Simulation summary

| crystal | symmetry | theory | volume [Å³ per atom] | experiment |
|---|---|---|---|---|
| LaHgSi | P63/mmc | LDA | 24 | - |
| Cs2PtH2 | I4/mmm | r2SCAN | 26 | - |
| GaCl | C2/m | optPBE-vdW | 29 | - |
| KNO2 | Imm2 | SevenNet-0 (machine-learned potential) | 20 | KNO2 (Cm): volume = 18.41 Å³/atom (diffraction) |